First-principles data

## Cr3CuLaO8 (space group P3m1, no. 156)
r²SCAN results
net moment: 0.5 μB per atom

## SnSi3C2Ge2 (space group Pmm2, no. 25), +2.4% equibiaxial strain in (001)
GGA-PBEsol results
density of states within about 0.2 eV of the Fermi level: 0.261 states/eV per atom
mean in-plane stress, positive in tension: 2.892 GPa

## Ti3P2S3 (space group P-62m, no. 189)
r²SCAN results
density of states within about 0.2 eV of the Fermi level: 0.204 states/eV per atom

## NbTaK6Se8 (space group R3, no. 146)
PET-MAD-S 1.6 (machine-learned potential) results
energy of formation: -1.3 eV per atom

## NbMo2N3 (space group P-3m1, no. 164)
GGA-PBEsol results
density: 8.987 g/cm³
mean distance to the nearest neighbour: 2.146 Å
lattice constant a: 3.087 Å
lattice constant c: 7.319 Å
mean distance from the Mo site to its 6 nearest neighbours: 2.161 Å

## wurtzite gallium(III) antimonide, optimized starting from the Cmc2_1 phase
GGA-PBEsol results
volume: 29 Å³ per atom

## Al2PbTe4 (space group I422, no. 97)
GGA-PBEsol results
mean electron mass: 0.16 electron masses

## ZnO (zinc monoxide) (space group F-43m, no. 216)
PET-OMAD-S (machine-learned potential) results
volume: 12 Å³ per atom
experiment: ZnO (P63mc): volume 11.90 Å³/atom (293 K, diffraction)

## BiSb3Te6, sheet, +3% biaxial strain in its plane
RPBE+D3 results
mean electron mass: 0.10 electron masses

## A15 trivanadium silicide (space group Pm-3n, no. 223), +1% equibiaxial strain in (001)
GGA-PBEsol results
density of states within about 0.2 eV of the Fermi level: 1.411 states/eV per atom
energy relative to the unstrained cell: 1.018 meV/atom
mean in-plane stress, positive in tension: 2.438 GPa

## Fe2SrOS2 (space group Pmmn, no. 59)
SCAN results
remark: doubtful: it includes the strain energy of another functional's geometry
energy of formation: -1.5 eV per atom

## Ga6P5As (space group Pmm2), +0.8% biaxial strain in the (100) plane
GFN1-xTB (tight binding) results
energy relative to the unstrained cell: 1.220 meV/atom
mean in-plane stress, positive in tension: 1.073 GPa

## SnCuNi2 (space group Amm2, no. 38), strained +3.38% in shear between [010] and [001]
GGA-PBE results
density of states within about 0.2 eV of the Fermi level: 0.626 states/eV per atom
energy relative to the unstrained cell: 2.173 meV/atom
shear stress: 1.612 GPa

## Al2GaInN4 (space group Cm, no. 8), -1% equibiaxial strain in (001)
GGA-PBE results
volume: 12 Å³ per atom

## PbCdCu2Se4 (space group P4mm, no. 99)
DFT-LDA results
density of states within about 0.2 eV of the Fermi level: 0.460 states/eV per atom

## Nb5TaN6 (space group P-6, no. 174)
SCAN results
density of states within about 0.4 eV of the Fermi level: 0.130 states/eV per atom

## Zn4HgFe2 (space group P2/m, no. 10)
GGA-PBE results
net moment: 0.0 μB per atom

## CoAu2Ag (space group Pmm2), +1.5% biaxial strain in the (001) plane
GGA-PBE results
density of states within about 0.2 eV of the Fermi level: 1.104 states/eV per atom
mean Fermi velocity: 2.650 10⁵ m/s
spin polarisation near the Fermi level: -70.63 %
largest spin moment on one atom: 1.831 μB
energy relative to the unstrained cell: 5.111 meV/atom
mean in-plane stress, positive in tension: 2.063 GPa

## La4B2N5 (space group C2/m, no. 12)
GGA-PBEsol results
energy of formation: -1.5 eV per atom

## Sr2HfRuO6 (space group P4/mbm)
LAK results
density of states within about 0.4 eV of the Fermi level: 0.358 states/eV per atom

## LiAgGa2Si2 (space group P-3m1), at 1.5 GPa
GGA-PBE results
volume: 17 Å³ per atom

## Ga5CoTb (space group P4/mmm, no. 123), +1.2% equibiaxial strain in (100)
GGA-PBE results
net moment: 0.8 μB per atom

## VInLi4O6 (space group Cm, no. 8), -1% equibiaxial strain in (001)
GGA-PBEsol results
energy relative to the unstrained cell: 0.794 meV/atom
mean in-plane stress, positive in tension: -0.930 GPa

## AlInSc3N5 (space group Cm, no. 8)
SevenNet-l3i5+D3(BJ) (machine-learned potential) results
volume: 11 Å³ per atom